Calculated properties

At the HSEsol level, Pb2RbBr5 in No. 140 shows an average volume per atom of 32.0 Å3/atom. Measurements on Pb2RbBr5 (I4/mcm) find a volume of 32.05 Å³/atom (diffraction).

According to vdW-DF-cx, α-dysprosium has an average volume per atom of 30.1 Å3/atom. When it is measured, the volume is 31.52 Å³/atom (diffraction).

According to PBE, iseite (Mo3Mn2O8) has an average volume per atom of 11.6 Å3/atom. As measured, it has a volume of 11.50 Å³/atom (diffraction).

At the r²SCANh level, beta-MgMoO4 in C2/m shows an average volume per atom of 13.3 Å3/atom. Experiment gives MgMoO4 (C2/m) a volume of 13.23 Å³/atom (293 K, diffraction).